Calculated properties

crystal  space group  system  experiment  method  remark  theoretical energy gap [eV]
1T-PdSe2  P-3m1  at 10 GPa  PdSe2 (layered pentagonal, Pbca) at ambient pressure: band gap 0.5 eV (optical transmission and reflection)  HSE06 hybrid DFT  -  0.00
ZnCd2C3N6  C2/m, monoclinic  (010)-plane biaxial strain: +2%  -  optB88-vdW  -  2.05
CaNi2PtAl2  Cmmm, orthorhombic  -  -  r2SCAN+rVV10  -  0.00
BeZn2CdSeTe3  Pm, monoclinic  -  -  WC  -  0.72
Mn2OsSi  Pmmm  -  -  DFT (PBEsol)  doubtful  0.00
Ca2Zn2SeTe3  Cm, monoclinic  -  -  r2SCAN meta-GGA  -  1.36
Pb2Mn2S3Te  Pm, monoclinic  -  -  DFT (PBEsol)  -  0.46
In3P2As  Cm, monoclinic  -  -  HSE06 hybrid DFT  -  0.97
Co3NiSi8  Pm-3m, cubic  (110)-plane biaxial strain: +3%  -  optB88-vdW  -  0.00
SrCaCoAl  Cm, monoclinic  -  -  HSE06 hybrid DFT  -  0.00
RbTlPdF3Br  Pm, monoclinic  -  -  r2SCAN0  -  4.02
MgZnO2  Pmn21  -  Mg0.5Zn0.5O (alloy): band gap 4.5 eV (film)  HSE06 hybrid DFT  -  3.50
Ni2AuCu  C2/m, monoclinic  -  -  DFT (PBEsol)  -  0.00
Ti3Fe2Zn  P4/mmm, tetragonal  -  -  AM05  -  0.00
Sc3AlN4  C2/m  +1.5% biaxial strain in the (001) plane, other dimensions held  -  HSE06 hybrid DFT  -  1.33
ScAgSe2  P-42_1m, tetragonal  -  -  SCAN  -  0.80